Calculated properties

lacunar spinel Nb₄GaS₈, at 8 GPa by DFT-PBEsol => theoretical band gap 0.00 eV; vs measured: Nb4GaS8 (cubic lacunar spinel, F-43m) at ambient pressure: band gap 0.13 eV (single crystal, 300 K, infrared reflectivity)
BaSr₂Mg₃O₆ (space group C2) by B3LYP => theoretical band gap 5.07 eV
ordered GaP₀.₈₇₅Sb₀.₁₂₅ (space group I4̄2m) by PBEsol+D3(BJ) => theoretical band gap 1.13 eV
ordered SnW₀.₅Mo₀.₅S₄ (space group P3m1), [11̄00] axis strained uniaxially by -1% by r2SCAN0 (remark: doubtful: the step to a band edge, which was taken from another method's bands, may not hold here) => theoretical band gap 1.09 eV
CrNi (space group Pm-3m) by PBEsol+DMFT => theoretical band gap 0.00 eV
ordered ZrSnS₃.₅Se₀.₅ (space group Cm) by LC-ωPBE => theoretical band gap 5.56 eV
Li₂PbSnS₂Se₂ (space group P2), (001)-plane biaxial strain: +1.5%, cell clamped out of plane by DFT-r2SCAN => theoretical band gap 2.18 eV
ordered Mg₀.₂₅Cd₀.₇₅Te (space group I4̄2m), +1.5% (110) biaxial strain by DFT-HSE06 => theoretical band gap 1.77 eV
HfRh₆Au₂ (space group Immm) by DFT-r2SCAN => theoretical band gap 0.00 eV
Y₃Sb₂Te (space group P3̄m1) by AM05 => theoretical band gap 0.00 eV
Pt₇Ge (space group Fm3̄m), +2% strain along [110], no Poisson relaxation by DFT-r2SCAN => theoretical band gap 0.00 eV
Ba₃MnSb₂O₆ (space group P3̄m1), at 6 GPa by DFT-r2SCAN => theoretical band gap 0.00 eV
Pb₇SnS₆Se₂ (space group P2/m), +1.5% (100) biaxial strain by PBE0 (remark: doubtful: the k-points may have missed a band edge, or a crossing of bands) => theoretical band gap 1.17 eV
Zr2Mo2C3N (space group R-3m) by PBEsol+DMFT => theoretical band gap 0.00 eV
α-krypton(II) fluoride by DD-r2SCANH => theoretical band gap 8.42 eV
ZrPt₄Au₄ (space group I4/mmm), +0.75% [100]/[001] shear strain by DFT-r2SCAN => theoretical band gap 0.00 eV
Cd3GeS3Te (space group Amm2), -4.5% biaxial strain in the (001) plane, other dimensions held by DFT (LDA) => theoretical band gap 0.72 eV
HfAgZn₂ (space group Fm3̄m), constrained to the LaAgZn₂ lattice by DFT-HSE06 => theoretical band gap 0.00 eV
IrCo5Al6 (space group Cmmm) by PBEsol+DMFT => theoretical band gap 0.00 eV
Hf₆CrSn₂ (space group P6̄2m) by MS1 => theoretical band gap 0.00 eV
Fe₃CoSi₄ (space group R3), +1.2% (0001) biaxial strain by WC => theoretical band gap 0.00 eV
RbRhS₂ (space group R3m), constrained to the CsRhS₂ lattice by HSEsol+SOC => theoretical band gap 2.13 eV
Sn₂Ge₂Si₃ (space group R3m) by DFT-HSE06 => theoretical band gap 0.00 eV
C₁₀H₁₆N₂O₃Se₄ (space group C2/c), constrained to the C₁₀H₁₆N₂O₃S₄ lattice by DD-r2SCANH => theoretical band gap 4.36 eV